CdSSeZn in Pm by PBEsol -> average volume per atom 23 Å^3/atom
Se11Te in C2 by r²SCAN+rVV10 -> average volume per atom 27 Å^3/atom
HfTi2NbO8 in C222 by SevenNet-0 (machine-learned potential) -> average volume per atom 13 Å^3/atom
Sn2PbGeSi4O16 in Cm by r2SCAN -> average volume per atom 10 Å^3/atom
Ga6TeSe5 in Cm by SevenNet-l3i5+D3(BJ) (machine-learned potential) -> average volume per atom 26 Å^3/atom
tantalum pentoxide in Pmmn by PET-OMAD-S (machine-learned potential) (remark: doubtful) -> average volume per atom 14 Å^3/atom; vs measured: Ta2O5 (Pmmm): volume = 12.73 Å³/atom (diffraction)
Co4Pd in Immm by PBE -> average volume per atom 12 Å^3/atom
Al2BiGa5O12 in R3 by PBE -> average volume per atom 11 Å^3/atom
BeO2Zn in I-42d by MACE-MPA-0 (machine-learned potential) -> average volume per atom 9 Å^3/atom
ordered Ta0.5Nb0.5C in P4/mmm by LDA -> average volume per atom 11 Å^3/atom
AgCo2Cu in P4mm by EAM (force field) -> average volume per atom 13 Å^3/atom
Mg4SSe2Te in I-42m by r²SCAN+rVV10 -> average volume per atom 27 Å^3/atom